With HSE06@PBE, we obtain for Ba₂InSbS₅ (space group Cmc2₁, orthorhombic) a theoretical smallest direct gap of 2.493 eV. With r²SCAN+rVV10, we obtain for ilmenite-type ZnSiO3 (space group R-3) a theoretical smallest direct gap of 4.464 eV. With optB86b-vdW, we obtain for β-InSe (space group P63/mmc) a theoretical smallest direct gap of 0.291 eV. Experiment gives InSe (P63/mmc) a band gap of 1.34 eV (as the energy of the lowest free exciton, at 17 K, by optical absorption, on a single crystal). Calculations on Hg₃S₂Se (space group I4̄m2, tetragonal) with HSE06+D3(BJ) yield a theoretical smallest direct gap of 0.205 eV. Calculations on ordered Sn₀.₅Ge₀.₅S₀.₂₅Se₀.₇₅ (space group Pm, monoclinic) (sheared by +1.8% between the [010] and [001] axes) with HSE06@PBE yield a theoretical smallest direct gap of 1.385 eV. With DFT-PBEsol, we obtain for ordered Hf₀.₅Ti₀.₅O₂ (space group I4̄m2, tetragonal) a theoretical smallest direct gap of 2.509 eV. With HSE06@PBE, we obtain for tetragonal LiInO₂ a theoretical smallest direct gap of 4.032 eV. Calculations on anatase (TiO₂) with DFT-PBE yield a theoretical smallest direct gap of 2.356 eV. In the lab, it shows a smallest direct gap of 3.98 eV (anatase, experiment quoted from earlier work). Calculations on Ga₃P₂As (space group P3m1, trigonal) with HSE06@PBE yield a theoretical smallest direct gap of 2.108 eV. Calculations on CaPbTi2O6 (space group P4/mmm) with hybrid DFT (HSE06) yield a theoretical smallest direct gap of 3.453 eV. Calculations on CuAu-ordered GaP₀.₅As₀.₅ with DFT (r2SCAN) yield a theoretical smallest direct gap of 1.535 eV. When GaP0.5As0.5 (alloy, F-43m) is measured, the smallest direct gap is 2.04 eV (polycrystal, 1e+17 carriers per cm³, 300 K, electroreflectance). With DFT-PBEsol, we obtain for ordered Hf₀.₂₅Zr₀.₇₅O₂ (space group Pmmm, orthorhombic) a theoretical smallest direct gap of 3.597 eV. Calculations on ordered Sc₀.₇₅Ga₀.₂₅N (space group P4/mmm, tetragonal) with WC yield a theoretical smallest direct gap of 0.211 eV. With PBE+D3(BJ), we obtain for ordered GaTe₀.₅Se₀.₅ (space group P6̄m2, hexagonal) (pressurized to 8 GPa) (remark: doubtful: the gap is so narrow that the bands may be crossed or inverted) a theoretical smallest direct gap of 0.702 eV. Experiment gives GaTe0.5Se0.5 (alloy, monoclinic, C2/m) a band gap of 1.8 eV (nanostructure, photoluminescence). With mBJ, we obtain for ordered Ga₀.₂Al₀.₈As (space group Cm, monoclinic) (uniaxial [001] strain of -3%, laterally clamped) a theoretical smallest direct gap of 2.385 eV. Calculations on a nanosheet of MoSeTe with WC yield a theoretical smallest direct gap of 1.375 eV. With PBE+D3(BJ), we obtain for orthorhombic ZnGeN₂ a theoretical smallest direct gap of 1.692 eV. Experimentally, ZnGeN2 (Pna21) has a band gap of 3.3 eV (approximate value). With PBE0+D4, we obtain for w-BN (space group P6₃mc, hexagonal) a theoretical smallest direct gap of 10.73 eV. When BN (hexagonal (h-BN), P63/mmc) is measured, the smallest direct gap is 6.4 eV (film, 300 K, photocurrent spectroscopy). With PBEsol+D3, we obtain for ordered Sn₀.₈Ge₀.₂SSe (space group P3m1, trigonal) ((0001) biaxial strain, ε = -3%) (remark: doubtful: the gap is so narrow that the bands may be crossed or inverted) a theoretical smallest direct gap of 0.639 eV. Calculations on Ba₃In₂O₆ (space group I4/mmm, tetragonal) with DFT-PBEsol yield a theoretical smallest direct gap of 1.437 eV. Calculations on tetragonal SrC₂ ([110] axis strained uniaxially by +3%) with HSE06@PBE yield a theoretical smallest direct gap of 3.749 eV. With DFT-PBEsol, we obtain for cubic Rb₂KScF₆ a theoretical smallest direct gap of 6.544 eV. With HSE06@PBE, we obtain for GaAlAsP (space group Cm) a theoretical smallest direct gap of 2.373 eV. With PBE0@PBE, we obtain for ordered WSe₁.₇₅S₀.₂₅ (space group Cm, monoclinic) ((001) biaxial strain, ε = -2%) a theoretical smallest direct gap of 2.283 eV.